Q: What does HSE06 give for Al6BAs7 (R3m) (remark: doubtful: it includes the strain energy of another functional's geometry)?
A: The E_form is -0.46 eV/atom.

Task: estimate the PET-MAD-S 1.6 (machine-learned potential) result for Ga5N2As2Sb (Cm).
Answer: average volume per atom 18.4 Å^3/atom

Q: What does vdW-DF-cx give for C2H3As (Cmc2_1)?
A: The conduction-band effective mass is 1.31 m_e.

Q: What does r2SCAN give for NbMoIr2Co4 (Cmmm)?
A: The density of states within about 0.2 eV of the Fermi energy is 0.449 states/eV per atom, the spin polarization near EF is -36.76 % and the highest spin magnetic moment among all atomic sites is 0.820 μB.

Task: estimate the PBEsol result for ScPd2Cd (Fm-3m).
Answer: E_form -0.72 eV/atom

Task: estimate the PBEsol+DMFT result for Fe6CoPt2Ni (P4mm).
Answer: maximum PM-phase persistent d-shell moment 2.741 μB and largest instantaneous d-shell magnetic moment 2.918 μB

Task: estimate the PBEsol result for yttrium ruthenate (Fd-3m) (remark: doubtful).
Answer: average volume per atom 11.6 Å^3/atom

Q: What does HSE06 give for sodium indate (R-3m) (uniaxial strain ε = -1.6% along [1-100])?
A: The computed band gap is 3.59 eV.
In the lab, unstrained NaInO2 (R-3m) shows a band gap of 3.85 eV (powder, diffuse reflectance).

Q: What does r2SCAN give for Ni12AlAgCu2 (P-1) (-1.5% isotropic strain within the (010) plane)?
A: The density of states within about 0.4 eV of the Fermi energy is 0.931 states/eV per atom, the spin polarization near EF is -61.78 %, the highest spin magnetic moment among all atomic sites is 0.684 μB, the E(ε) − E(0) is 4.317 meV atom⁻¹ and the mean in-plane stress σ∥ (positive = tensile) is -4.321 GPa.

Task: estimate the PET-MAD-S 1.6 (machine-learned potential) result for B4PAsSb2 (Pmm2).
Answer: bulk elastic modulus 127 GPa

Task: estimate the SevenNet-l3i5 (machine-learned potential) result for V3Mn5Co3Zn (P3m1) (remark: without LO-TO splitting).
Answer: highest optical phonon frequency at Γ 434 cm-1

Task: estimate the r2SCAN+rVV10 result for MgAg2C2O6 (P-3).
Answer: E_form -1.45 eV/atom

Task: estimate the PET-OMat-S (machine-learned potential) result for Rb2TlGaCl6 (P4/mmm).
Answer: average volume per atom 31.5 Å^3/atom

Q: What does SevenNet-0 (machine-learned potential) give for K3TaSeTe3 (Cmc2_1) (Cm ordering, 39% unlike pairs)?
A: The average volume per atom is 38.2 Å^3/atom.

Task: estimate the SevenNet-l3i5 (machine-learned potential) result for ZrTi2Si3 (I4/mmm) (remark: without LO-TO splitting).
Answer: highest optical phonon frequency at Γ 421 cm-1

Q: What does PBEsol give for Na2Fe2OSe2 (I4/mmm) (up-down-up-down spin configuration)?
A: The average nearest-neighbor distance ⟨dNN⟩ is 2.350 Å.

Task: estimate the r2SCAN result for Ag2CdSiSe3Te (Cm) (at a pressure of 0.5 GPa).
Answer: computed band gap 0.67 eV

Q: What does HISS+SOC give for UCd2O5 (C2/c) (+3% biaxial strain in the (001) plane)?
A: The computed minimum vertical band gap is 4.417 eV and the hole conductivity effective mass (directional harmonic mean) is 2.324 m_e.

Q: What does HSE06 give for In2BiSe (P4/mmm)?
A: The E_form is -0.23 eV/atom.

Task: estimate the MACE-MPA-0 (machine-learned potential) result for In2SnO (P6_3/mmc).
Answer: lowest ω_opt(Γ) (< 0 if imaginary) -151.5 cm-1

Task: estimate the HSE06 result for Ba3V2O6 (I4/mmm).
Answer: magnetic moment per atom 0.36 μ_B/atom

Q: What does TM give for Sc5Ag4Al (P4/mmm) (+1.5% isotropic strain within the (100) plane)?
A: The density of states within about 0.2 eV of the Fermi energy is 0.740 states/eV per atom.

Task: estimate the TPSS result for Mn3GeSn2 (P6/mmm) (spins ferromagnetic).
Answer: average volume per atom 17.4 Å^3/atom

Task: estimate the HSE06 result for Sc2TiN3 (Cmcm).
Answer: density of states within about 0.4 eV of the Fermi energy 0.182 states/eV per atom

Task: estimate the EAM (force field) result for CoCu (P-3m1) (remark: without LO-TO splitting).
Answer: highest optical phonon frequency at Γ 264 cm-1

Task: estimate the PBEsol result for MgMnIn4Se8 (R3m) (remark: not the ground state).
Answer: E_form -0.56 eV/atom

Q: What does PBEsol give for TaSi (Cmmm)?
A: The computed band gap is 0.00 eV.

Q: What does TASK give for CsRbMnCl4Br2 (I-4m2)?
A: The magnetic moment per atom is 0.33 μ_B/atom.

Q: What does PBEsol give for TaPd (Pm-3m)?
A: The density of states within about 0.2 eV of the Fermi energy is 1.258 states/eV per atom, the mean Fermi speed is 4.052 10⁵ m/s and the E − E(P4/nmm) is 352.4 meV atom⁻¹.

Task: estimate the PET-OMat-S (machine-learned potential) result for Nb6Pt7 (R-3m).
Answer: isotropic shear modulus μ (Hill approximation) 77.96 GPa, Young's modulus (Voigt–Reuss–Hill average) 208.8 GPa, C11 382.9 GPa, C12 159.0 GPa, C13 119.0 GPa and C33 393.7 GPa

Task: estimate the r2SCAN result for MoAl4 (I4/m).
Answer: average volume per atom 15.1 Å^3/atom

Q: What does r2SCAN give for IrAsF6 (R-3) (remark: without LO-TO splitting)?
A: The highest optical phonon frequency at Γ is 563 cm-1.